First-principles data

When CrAgS$_{2}$ [R3m, rhombohedral] ((0001) in-plane biaxial strain of +2%) is calculated with LDA (VWN), the computed bandgap is 0.4 eV.
We ran AM05 on ScY$_{2}$LaO$_{6}$ [R3, rhombohedral] (+2% uniaxial deformation along [11$\bar{2}$0], cell otherwise fixed) and found that its computed bandgap is 4.2 eV.
We ran GGA-PBEsol on SnSiGe2O8 [P-1] (-0.5% biaxial strain in the (001) plane) and found that its computed bandgap is 1.3 eV.
When GaSc$_{2}$N$_{3}$ [I4/mmm, tetragonal] (at the lattice parameters of Sc$_{2}$InN$_{3}$) is calculated with LDA, the computed bandgap is 0.4 eV.
When GeSiN2O [P21] (+1.5% biaxial strain in the (100) plane) is calculated with HSE06@PBE, the computed bandgap is 4.9 eV.
We ran r²SCAN on NiTiSi$_{2}$ [P4/mmm, tetragonal] ((001) in-plane biaxial strain of +2%) and found that its computed bandgap is 0.0 eV.
When ZnTe [P6$_{2}$22, hexagonal] is calculated with r²SCAN, the computed bandgap is 1.0 eV. When ZnTe (F-43m) is measured, the band gap is 2.26 eV (bulk).
We ran GGA-PBEsol on InCsCl$_{4}$ [P4$_{2}$/nmc, tetragonal] (under an applied pressure of 2 GPa) and found that its computed bandgap is 3.6 eV.
When GaIn$_{2}$BP$_{4}$ [Pm, monoclinic] is calculated with PBE0@PBE, the computed bandgap is 1.6 eV.
We ran PBE0@PBE on NbTaK$_{2}$O$_{6}$ [R3m, rhombohedral] ((0001) in-plane biaxial strain of +1.5%) and found that its computed bandgap is 4.9 eV. Experiment gives unstrained KTa0.5Nb0.5O3 (alloy) a band gap of 3.6 eV.
We ran GW (G₀W₀@PBE) on Al$_{2}$PSb [R3m, rhombohedral] (ε_[0001] = -3%, uniaxial) and found that its computed bandgap is 1.1 eV.
We ran GGA-PBE on CdSrPF [P4/nmm, tetragonal] (at the lattice parameters of BaCdPF) and found that its computed bandgap is 0.9 eV.
When PbAs$_{2}$O$_{6}$ [P$\bar{3}$1m, trigonal] (under an applied pressure of 10 GPa) is calculated with GLLB-SC, the computed bandgap is 3.5 eV.
We ran PBEsol+SOC on Pt$_{3}$Ru$_{5}$ [P$\bar{6}$m2, hexagonal] (+2.4% equibiaxial strain in (0001), other strain components zero) and found that its computed bandgap is 0.0 eV.
We ran GGA-PBEsol on Ni$_{5}$Ir$_{4}$Fe$_{2}$Mn [Pmmm, orthorhombic] and found that its computed bandgap is 0.0 eV.
We ran PBE0 on ScGe2SbSe5 [P3m1] and found that its computed bandgap is 1.5 eV.
We ran HSE06 on rock-salt PbTe [Fm-3m] (+1.6% biaxial strain in the (111) plane) and found that its computed bandgap is 0.8 eV. In experiments on unstrained PbTe (cubic, Fm-3m), the band gap is 0.29 eV (300 K).
We ran GGA-PBEsol on HfSiC2 [P63mc] and found that its computed bandgap is 1.0 eV.
When cubic TiSrO$_{3}$ (ε_[111] = +1%, uniaxial) is calculated with HSE06, the computed bandgap is 3.4 eV. In experiments on unstrained TiSrO3 (cubic perovskite, Pm-3m), the band gap is 3.2 eV.
When Y$_{2}$GeSiO$_{7}$ [Cm, monoclinic] (ε_[001] = -1.5%, uniaxial) is calculated with HSE06@PBE, the computed bandgap is 6.2 eV.
We ran PBE0@PBE on SiGe [P6$_{3}$/mmc, hexagonal] (ε_[11$\bar{2}$0] = +1.2%, uniaxial) and found that its computed bandgap is 1.5 eV. In the lab, Si0.5Ge0.5 (alloy, amorphous) shows an optical gap of 1.43 eV (film, hydrogenated a-Si,Ge:H, about 50 at.% Ge, magnetron sputtered, Tauc plot).
We ran GGA-PBEsol on B20 RuSi ((001) in-plane biaxial strain of -0.75%) and found that its computed bandgap is 0.2 eV. When unstrained RuSi (P213) is measured, the band gap is 0.26 eV (electrical transport).
We ran TPSS on ZnSiO$_{3}$ [Ibam, orthorhombic] and found that its computed bandgap is 3.8 eV.
When w-BN is calculated with HSE06, the computed bandgap is 6.6 eV. Experimentally, BN (h-BN, P63/mmc) has a band gap of 5.97 eV (approximate).
When CdCl2-type MnCl$_{2}$ is calculated with HSE06 (remark: not the ground state), the computed bandgap is 4.4 eV.
When Li$_{2}$P$_{3}$ [C2/m, monoclinic] (under an applied pressure of 6 GPa) is calculated with PBEsol+D3(BJ), the computed bandgap is 0.6 eV.
We ran r²SCAN on Ti$_{4}$HfSe$_{10}$ [P$\bar{3}$m1, trigonal] ((0001) in-plane biaxial strain of -3.6%) and found that its computed bandgap is 0.0 eV.
We ran GW (G₀W₀@PBE) on CdCsN$_{3}$O$_{6}$ [R3, rhombohedral] and found that its computed bandgap is 5.1 eV.
We ran HSE06@PBE on SnSi$_{7}$C$_{8}$ [P3m1, trigonal] (ε_[11$\bar{2}$0] = -1.5%, uniaxial) and found that its computed bandgap is 1.3 eV.
When ZrS$_{2}$ [P2$_{1}$/c, monoclinic] (ε_[001] = +1.5%, uniaxial) is calculated with HSE06@PBE, the computed bandgap is 1.6 eV. In experiments on unstrained ZrS2 (P-3m1), the band gap is 1.82 eV.
We ran HSE06@PBE on BiRb$_{3}$SbCl$_{9}$ [P3m1, trigonal] and found that its computed bandgap is 3.5 eV.
We ran HSE06 on Sn$_{2}$Cs$_{2}$Cl$_{3}$Br$_{3}$ [Pmm2, orthorhombic] ((001) in-plane biaxial strain of -1.2%) and found that its computed bandgap is 1.2 eV. In the lab, unstrained CsSnCl1.5Br1.5 (alloy, Pm-3m) shows a band gap of 2.26 eV (diffuse reflectance).